Simulation summary

At the r2SCAN level, the (0001) Pd2Ag7 surface (No. 162) (6.9 Å film) shows a vacuum work function of 4.55 eV.

According to PBEsol, the (11-20) surface of Nb3PdS6 (R-3) (11.6 Å film) has a vacuum work function of 5.29 eV.

According to r2SCAN, the (110) RuZn4 surface (No. 87) (4.4 Å film) has a vacuum work function of 3.41 eV.

At the r2SCAN level, the (100) SrHfIr2Al surface (No. 119) (12.7 Å film) shows a vacuum work function of 3.58 eV.

At the r2SCAN level, the (11-20) SrNiCu2 surface (No. 160) (10.3 Å film) shows a vacuum work function of 3.28 eV.

According to r2SCAN, the (110) V2Pt3 surface (No. 139) (3.8 Å film) has a vacuum work function of 4.90 eV.

According to r2SCAN, the (110) ScZrRuCo surface (No. 99) (4.5 Å film) has a vacuum work function of 3.84 eV.

According to r2SCAN+SOC, the (110) YScInAl surface (No. 216) (7.5 Å film) has a vacuum work function of 3.85 eV.

At the PBEsol level, the (11-20) CoPd2Ni surface (No. 160) (4.0 Å film) shows a vacuum work function of 4.75 eV.

According to r2SCAN+SOC, the (100) Pt7Ag5 surface (No. 10) (11.9 Å film) has a vacuum work function of 5.17 eV.

According to PBEsol, the (0001) surface of EuOF (R-3m) (6.4 Å film) has a vacuum work function of 5.42 eV.

At the HSE06 level, the (101) Zr4IrPt surface (No. 124) (6.3 Å film) shows a vacuum work function of 3.73 eV.

According to GAM, the (11-20) ScAgGa surface (No. 194) (6.7 Å film) has a vacuum work function of 4.15 eV.

At the LDA level, a free-standing 2D crystal of TiTe2 (titanium ditelluride) (No. 186) (1 layer) shows a vacuum work function of 5.03 eV. Experiment gives TiTe2 (1T-CdI2 type, P-3m1) a work function of 5.5 eV ((001) face, very-low-energy electron diffraction).

According to r2SCAN, the (100) SrPt2InSb surface (No. 11) (9.4 Å film) has a vacuum work function of 3.88 eV.

At the PBEsol level, a thin (110)-oriented layer of Ag3CuAl2 (about 9 Å thick (on the ordered crystal's own axes), with Pt for the outermost Ag) (remark: doubtful) shows a vacuum work function of 4.63 eV.